PBE+D4 predicts that monoclinic AsB₂In₄P₅ (space group Cm) has a calculated electronic band gap of 0.23 eV.
r2SCAN+D3(BJ) gives the rhombohedral cesium hexafluoroantimonate(112̄0) surface (space group R3̄) (11.3 Å slab) a calculated electronic band gap of 6.22 eV.
PBE0@PBE predicts that triclinic Ge₃S₄Se₄Si (space group P1) has a calculated electronic band gap of 3.00 eV.
PW91 predicts that tetragonal Cd₂MgTe₄Zn (space group I4̄) has a calculated electronic band gap of 1.25 eV.
When bulk ZnTe (cubic, F-43m) is measured, the band gap is 2.26 eV (300 K). DFT-HSE06 predicts that the zinc-blende ZnTe(110) surface (8.6 Å slab) has a calculated electronic band gap of 2.73 eV.
PBE+D3(BJ) gives monoclinic ordered In₀.₂Ga₀.₈Sb (space group Cm) a calculated electronic band gap of 0.00 eV.
HSE06@PBE predicts that monoclinic GeN₄Si₂ (space group P2₁/m) has a calculated electronic band gap of 5.32 eV.
HSE06@PBE gives rhombohedral GeO₁₂SiSn₂Zn₄ (space group R3) a calculated electronic band gap of 3.26 eV.
Experiment gives bulk ZrO2 (phase not stated) a band gap of 5.8 eV (indirect). HSE06@PBE predicts that the anatase-type zirconium dioxide(001) surface (8.0 Å slab) has a calculated electronic band gap of 5.26 eV.
As measured, MgTa2O6 (P42/mnm) has an optical gap of 4.28 eV (at an unstated temperature, from the absorption edge in transmission, on a single crystal). DFT-PBEsol gives trirutile magnesium tantalate a calculated electronic band gap of 2.88 eV.
DFT-r2SCAN predicts that the monoclinic C₃Nb₄V₂(110) surface (space group C2/m) (12.0 Å slab) has a calculated electronic band gap of 0.00 eV.
In experiments on bulk ZnS (sphalerite, F-43m), the band gap is 3.67 eV. HSE06@PBE predicts that the zinc-blende ZnS(110) surface (7.7 Å slab) has a calculated electronic band gap of 3.52 eV.
As measured, TlInTe2 (I4/mcm) has a band gap of 0.86 eV (indirect). HSE06@PBE predicts that tetragonal thallium indium ditelluride has a calculated electronic band gap of 1.04 eV.
DFT (LDA) gives In4AlP3Sb2 (space group Cm) a calculated electronic band gap of 0.00 eV.
DFT (LDA) gives orthorhombic B₄ScY (space group Pmmm) a calculated electronic band gap of 0.00 eV.
When WS2 (P63/mmc) is measured, the optical gap is 1.98 eV (nanostructure, 1 layer, room-temperature photoluminescence). PBE0@PBE predicts that a 2D slab of hexagonal tungsten disulfide (space group P6₃/mmc) (3-layer) has a calculated electronic band gap of 2.29 eV.